Computed values

[r2SCAN+U] Sr16MnCr7W8O48 in I4/m, tetragonal: volume = 12.2 Å³/atom
[DFT-r2SCAN] Ruddlesden–Popper SrDy2Al2O7: volume = 11.0 Å³/atom
[DFT-HSE06] magnesium orthosilicate in Imma, orthorhombic: volume = 9.7 Å³/atom; vs experiment: Mg2SiO4 (Pnma): volume = 10.37 Å³/atom (diffraction)
[DFT-r2SCAN] ordered CsGaTe0.25Se1.75 in P1, triclinic: volume = 36.0 Å³/atom
[DFT-r2SCAN] BaCa4Pt2In in C2/m, monoclinic: volume = 29.7 Å³/atom
[DFT-PBEsol] Sc3WRe5 in R-3m, rhombohedral: volume = 17.1 Å³/atom
[DFT-r2SCAN] AgGaSi3H2Br2Cl in C2/m, monoclinic: volume = 21.6 Å³/atom
[DFT-r2SCAN] WSi2O7 in P4_22_12, tetragonal: volume = 14.9 Å³/atom
[DFT-r2SCAN] Co3Au6Ge5 in P-31m, trigonal: volume = 16.3 Å³/atom
[r2SCAN+U] rubidium chromate in Pnma, orthorhombic: volume = 18.5 Å³/atom; vs experiment: volume = 18.61 Å³/atom (diffraction)
[DFT-HSE06] CsTlMgSnO4 in R3: volume = 19.1 Å³/atom
[r2SCAN+rVV10] BaMgSbF in P4/nmm: volume = 25.6 Å³/atom
[r2SCAN+U] Li4WO5 in P-1, triclinic: volume = 8.9 Å³/atom
[DFT-r2SCAN] RbY(CN2)2 in Pbcn, orthorhombic: volume = 16.9 Å³/atom
[r2SCAN+rVV10] In6As2Se5S in Pm: volume = 27.7 Å³/atom
[DFT-r2SCAN] Ti29N30 in P3m1, trigonal: volume = 9.5 Å³/atom
[DFT-r2SCAN] CoAlSi in F-43m, cubic: volume = 13.5 Å³/atom
[r2SCAN+rVV10] arsenic tritelluride in Pnn2, orthorhombic: volume = 30.7 Å³/atom; vs experiment: As2Te3 (C2/m): volume = 28.35 Å³/atom (300 K, diffraction)
[DFT-r2SCAN] Rb4Nb4Mo3O14 in P-6, hexagonal: volume = 14.4 Å³/atom
[r2SCAN+rVV10] Ba2ThTe4 in I-42d, tetragonal: volume = 35.5 Å³/atom
[PBE0] Y7AlGeSi7O28 in P1, triclinic: volume = 12.6 Å³/atom
[DFT-r2SCAN] Ni3IrAs3Se5 in P1, triclinic: volume = 17.5 Å³/atom
[DFT-r2SCAN] CuGaAl2As2S2 in P-4m2, tetragonal: volume = 20.5 Å³/atom
[DFT-r2SCAN] CoFeN2 in P-4m2, tetragonal: volume = 10.2 Å³/atom